Calculated properties

Calculations on titanium on the niobium site in Rh₂Ru₄NbTa (space group P4/mmm) (1 in every 4 substituted) with HSE06 yield an energy of substitution of -0.1 eV.

With PBEsol, we obtain for a (001)-oriented film of Ga₂Zn₂Au₅ (slab thickness of about 10 Å, surface indexed in the ordered cell) (remark: doubtful) a near-Fermi-level density of states (DOS, window half-width ≈ 0.2 eV) of 0.266 states/eV per atom.

Calculations on IrLaCa₂ (space group Pnma) with PET-MAD-S 1.6 (machine-learned potential) yield a formation energy per atom of -0.4 eV/atom.

Calculations on a (001)-oriented film of VTi₂HfO₈ (around 10 Å in thickness, indices relative to the ordered structure's axes, outermost O exchanged for S) with HSE06 yield a calculated bandgap of 0.0 eV.

With LDA, we obtain for Sn₂HfS₆ (space group C2/m) a directionally averaged hole effective mass (harmonic mean) of 0.595 m₀.

With PBEsol, we obtain for a (001) film of ZrTiSi (about 7 Å thick (on the ordered crystal's own axes)) a lattice parameter a of 3.735 angstrom, a mean nearest-neighbour distance of 2.670 angstrom and a thickness d from the bottommost to the topmost atom of 4.977 angstrom.

Calculations on a neutral gallium antisite on the arsenic site (next to 4 Ga) in AlGa₅As₂Sb₄ (space group Cm) (36 atoms per supercell, pure elements as reference) with LDA (remark: doubtful: it includes the strain energy of another functional's geometry) yield an E_f of 1.3 eV.

With PET-OMat-S (machine-learned potential), we obtain for a neutral tellurium antisite on the molybdenum site (site 1 of 2) in VMo₂WTe₈ (space group P1) (24 atoms per supercell, pure elements as reference) (remark: doubtful: it includes the strain energy of another functional's geometry) an E_f of 3.2 eV.

Calculations on a 2D slab of CrLiBr₄ (space group P2/m) (thickness 1 layer) with rVV10 yield a CBM depth below vacuum of 5.4 eV.

Calculations on a neutral nitrogen vacancy in LaMgNO (space group Pmc2₁) (32 atoms/cell) with HSE06 yield a calculated largest energy gap near the Fermi level of 0.905 eV, a calculated E_gap (HOMO-LUMO) of 0.905 eV, a net magnetic moment of the simulation cell (spin only) of 1 μ_B and a highest spin moment of any atom of 0.035 μ_B.

With PBEsol, we obtain for Pd₆MnMg(100) surface (space group I4mm) (7.8 Å thin film) a net magnetization of 0.6 μB per atom.

With HSE06, we obtain for a neutral Fe vacancy in Mn4FeGe3 (space group P-31m) (32-atom cell, from the pure elements) (remark: doubtful: it includes the strain energy of another functional's geometry) an E_f of 0.4 eV.

With TM, we obtain for Sb substituting for W (site 1 of 2) in SnW2MoS8 (space group Pmm2) (1 in 4) (remark: doubtful: it includes the strain energy of another functional's geometry) an energy of substitution of 3.6 eV.

Calculations on GaSiO₃ (space group P3̄1m) with HSE06 yield a calculated bandgap of 5.4 eV.

With PBEsol, we obtain for boron on the carbon site (next to 3 Nb and 3 Ta) in TaNb₂VC₄ (space group R3̄m) (1 in every 16 substituted) (remark: doubtful: the cell isn't fully relaxed) an energy of substitution of 0.1 eV.

With r2SCAN+D3(BJ), we obtain for iron on the vanadium site in 1T-VS₂ (dopant: Fe, 25%) (remark: doubtful) a near-Fermi-level density of states (DOS, window half-width ≈ 0.4 eV) of 0.343 states/eV per atom, a spin polarization ratio near the Fermi energy of 69.04 %, a net magnetic moment of the simulation cell (spin only) of 1.038 μ_B and a highest spin moment of any atom of 1.177 μ_B.

Calculations on a 2D slab of TiCl₃ with HSE06 yield a net magnetization of 0.2 μB per atom.

Calculations on Nb₂ZrCN₂ (space group P3̄m1) with HSE06 yield a calculated bandgap of 0.0 eV.

With AM05, we obtain for tungsten on the niobium site in rock-salt NbC (1 in every 16 substituted) (remark: doubtful: it includes the strain energy of another functional's geometry) an energy of substitution of 1.4 eV.

With HSE06, we obtain for cesium on the rubidium site in CdRbCO₃F (space group P6̄c2) (1 in every 6 substituted) a calculated largest energy gap near the Fermi level of 4.987 eV and a calculated E_gap (HOMO-LUMO) of 4.987 eV. Measurements on undoped CdRbCO3F (P-6c2) find a band gap of 5.35 eV (optical absorption edge).

Calculations on Au₃Sr(112̄0) surface (space group R3̄m) (7.0 Å thin film) with PBEsol yield a vacuum work function of 4.1 eV.

With GW (G0W0 from r2SCAN), we obtain for bismuth on the germanium site in Ga₂Ge₂O₇ (space group P2₁/c) (1 in every 8 substituted) a calculated E_gap (HOMO-LUMO) of 2.036 eV.

With HSE06, we obtain for antimony on the silicon site in AlMn₂Si (space group P4/mmm) (1 in every 8 substituted) a near-Fermi-level density of states (DOS, window half-width ≈ 0.4 eV) of 0.410 states/eV per atom, a spin polarization ratio near the Fermi energy of -48.01 %, a net magnetic moment of the simulation cell (spin only) of 45.34 μ_B and a highest spin moment of any atom of 3.033 μ_B.

Calculations on W substituting for Cu (4-fold site) in Cu4O3 (space group I41/amd) (1 in 16) with WC yield a near-Fermi-level density of states (DOS, window half-width ≈ 0.4 eV) of 0.450 states/eV per atom, a spin polarization ratio near the Fermi energy of -4.83 %, a net magnetic moment of the simulation cell (spin only) of 1.755 μ_B and a highest spin moment of any atom of 0.398 μ_B.

Calculations on mercury on the gallium site (5-fold site) in Ga₆Pt₄Ca (space group P6̄m2) (1 in every 18 substituted) with vdW-DF-cx yield a near-Fermi-level density of states (DOS, window half-width ≈ 0.4 eV) of 0.368 states/eV per atom.

Calculations on zinc on the indium site in In₃Rh₂Sc₃ (space group P6̄2m) (1 in every 9 substituted) with HSE06 (remark: doubtful: it includes the strain energy of another functional's geometry) yield an energy of substitution of 0.4 eV.

Calculations on W₃TaS₈ (space group Imm2) with rVV10 yield a near-Fermi-level density of states (DOS, window half-width ≈ 0.4 eV) of 0.258 states/eV per atom.

Calculations on Al₂Zr₃(100) surface (space group P4₂/mnm) (7.6 Å thin film) with vdW-DF2 (remark: doubtful: it includes the strain energy of another functional's geometry) yield a surface formation energy of 1.6 J/m^2.

With PBE0, we obtain for tellurium on the sulfur site (site 2 of 3) in Mo₅S₃Se₇ (space group Cm) (dopant: Te, 11.1%) a calculated largest energy gap near the Fermi level of 2.147 eV and a calculated E_gap (HOMO-LUMO) of 2.147 eV.

With PBEsol, we obtain for F substituting for O (site 1 of 4) in Ba2SrCr2O8 (space group R3m) (1 in 16) a near-Fermi-level density of states (DOS, window half-width ≈ 0.4 eV) of 0.358 states/eV per atom, a spin polarization ratio near the Fermi energy of 98.68 %, a net magnetic moment of the simulation cell (spin only) of 5 μ_B and a highest spin moment of any atom of 1.412 μ_B.

With HSE06+D3(BJ), we obtain for tellurium on the bromine site in BaH₅O₃Br (space group P4/nmm) (1 in every 4 substituted) a calculated largest energy gap near the Fermi level of 3.399 eV, a calculated E_gap (HOMO-LUMO) of 0.952 eV, a net magnetic moment of the simulation cell (spin only) of 1 μ_B and a highest spin moment of any atom of 0.734 μ_B.

With WC, we obtain for the (111) surface of L12 AgCu3 (space group Pm-3m) (6.4 Å film) (remark: doubtful: it includes the strain energy of another functional's geometry) a surface formation energy of 1.4 J/m^2.